tetragonal MgZn$_{2}$O$_{3}$ (I4/mmm, No. 139) ((001)-plane biaxial strain: +2.25%) was studied in LAK, where its volume equals 10.1 Å³/atom.
tetragonal SiGe$_{7}$ (P$\bar{4}$m2, No. 115) was studied in r2SCAN+SOC, where its volume equals 22.4 Å³/atom.
tetragonal MnAg$_{2}$AuS$_{4}$ (I$\bar{4}$2m, No. 121) was studied in r²SCAN, where its volume equals 21.6 Å³/atom.
Within GGA-PBEsol, AlAu (P-3m1) (2 + 2 superlattice) is found to have a volume of 16.7 Å³/atom.
Within OFR2, tetragonal IrCuZn$_{4}$ (P4/mmm, No. 123) is found to have a volume of 16.0 Å³/atom.
tetragonal Si$_{5}$GeSn$_{4}$ (I$\bar{4}$m2, No. 119) (under 2 GPa) was studied in PET-OMat-S (machine-learned potential), where its volume equals 25.8 Å³/atom.
monoclinic SrCaLi$_{2}$HfSe$_{5}$ (Cm, No. 8) was studied in BEEF-vdW, where its volume equals 24.1 Å³/atom.
La3SnO (Pm-3m) was studied in BLYP, where its volume equals 27.7 Å³/atom.
Within r2SCAN+D3(BJ), monoclinic Ga$_{3}$TeSe$_{2}$ (Cm, No. 8) ((001)-plane biaxial strain: -0.5%) is found to have a volume of 26.4 Å³/atom.
Within r²SCAN, monoclinic LiNb$_{3}$O$_{8}$ (lithium triniobate) (Cm, No. 8) (under 4 GPa) is found to have a volume of 12.9 Å³/atom. As measured, LiNb3O8 (P21/c) at ambient pressure has a volume of 11.39 Å³/atom (diffraction).
CsTl2InCl6 (R3) was studied in PET-OMat-S (machine-learned potential), where its volume equals 36.9 Å³/atom.
orthorhombic Ca$_{2}$FeO$_{3}$ (Immm, No. 71) was studied in BEEF-vdW (remark: not the ground state), where its volume equals 13.0 Å³/atom.
tetragonal V$_{4}$MoAl (P4/mmm, No. 123) (under 6 GPa) was studied in HISS, where its volume equals 13.2 Å³/atom.
Within WC, monoclinic Ba$_{2}$ZnCd$_{3}$O$_{6}$ (C2, No. 5) is found to have a volume of 15.3 Å³/atom.
Within PET-OMat-S (machine-learned potential), TiRu2PtAl2 (Cmmm) is found to have a volume of 14.2 Å³/atom.
antifluorite magnesium germanide was studied in r²SCAN, where its volume equals 21.4 Å³/atom.
monoclinic magnesium tungstate ((001)-plane biaxial strain: -1%) was studied in PET-OMAD-S (machine-learned potential), where its volume equals 10.8 Å³/atom. In the lab, unstrained MgWO4 (P2/c) shows a volume of 11.00 Å³/atom (diffraction).
Within LDA, orthorhombic BaMgSe$_{2}$ (Pmmn, No. 59) is found to have a volume of 27.2 Å³/atom.
Within vdW-DF2, TlScF6 (R-3) (+3.6% uniaxial strain along [0001]) is found to have a volume of 15.3 Å³/atom.
tetragonal GaAl$_{4}$P$_{5}$ (I$\bar{4}$, No. 82) ((110)-plane biaxial strain: +0.5%) was studied in PET-MAD-S 1.6 (machine-learned potential), where its volume equals 20.6 Å³/atom.
Within MS2, cubic Ag$_{3}$PS$_{4}$ (silver thiophosphate) (P$\bar{4}$3m, No. 215) is found to have a volume of 21.8 Å³/atom. As measured, Ag3PS4 (Pmn21) has a volume of 21.32 Å³/atom (diffraction).
Within GGA-PBEsol, NiSiO3 (R-3) (-1.5% uniaxial strain along [0001]) is found to have a volume of 8.6 Å³/atom.
Rb2AuAgSe2 (C2/m) was studied in r²SCAN, where its volume equals 36.1 Å³/atom.
tetragonal TaTiNb$_{4}$Si$_{4}$ (P4/m, No. 83) ((001)-plane biaxial strain: -0.5%) was studied in HSE03, where its volume equals 15.4 Å³/atom.